cubic BaO$_{3}$Zr [Pm$\bar{3}$m, cubic], -0.5% axial strain in the [111] direction
functional: PBE
remark: without LO-TO splitting
highest optical phonon frequency at Γ: 474 cm⁻¹
measured: unstrained BaO3Zr (cubic perovskite, Pm-3m): highest zone-centre phonon 516 cm⁻¹ (single crystal, infrared reflectivity with Kramers-Kronig analysis)

α-AlNaO$_{2}$ [R$\bar{3}$m, rhombohedral], -0.5% axial strain in the [1$\bar{1}$00] direction
functional: revPBE
remark: doubtful
harmonic mean of the directional hole effective masses: 1.093 m_e

CoPt [Pmma, orthorhombic]
functional: PBEsol
bulk modulus K: 252 GPa

TaWCN [R3m], +3% uniaxial strain along [0001]
functional: PBE
D(E) averaged from about 0.2 eV below to about 0.2 eV above E$_{F}$: 0.298 states/eV per atom
mean carrier speed at the Fermi energy: 6.786 10⁵ m/s

AlInO$_{6}$Sc$_{2}$ [R3, rhombohedral], +2% equibiaxial strain in (0001)
functional: PBE
harmonic mean of the directional hole effective masses: 1.195 m_e
elastic strain energy: 9.899 meV atom⁻¹
avg. in-plane stress (+ = tension): 7.104 GPa

NbVNi6 [C2/m], +2% uniaxial strain along [001], other dimensions held
functional: PBEsol
theoretical electronic band gap: 0.0 eV

CaPbTi2O6 [P4mm]
functional: PBE
heat of formation: -2.7 eV atom⁻¹

NbSi$_{8}$TiZr$_{2}$ [Amm2, orthorhombic]
functional: PBEsol
heat of formation: -0.7 eV atom⁻¹

Cd$_{3}$SeTe$_{2}$ [Imm2, orthorhombic]
functional: Stillinger-Weber (force field)
lowest optical phonon frequency at Γ (imaginary shown as negative): 67.07 cm⁻¹

CoGe$_{2}$O$_{6}$Te [Fm$\bar{3}$m, cubic]
functional: PBE
D$_{calc}$: 5.773 g/cm³
a-axis lattice constant: 7.896 Å
mean Ge-site bond distance (CN = 12): 2.792 Å

HfN$_{2}$Ti [P4/mmm, tetragonal]
functional: LDA
Debye temperature (elastic): 653.2 K

GeSi$_{5}$Sn$_{2}$ [Cm, monoclinic], +1% axial strain in the [100] direction
functional: MACE-MPA-0 (machine-learned potential)
volume per atom: 24 Å^3/atom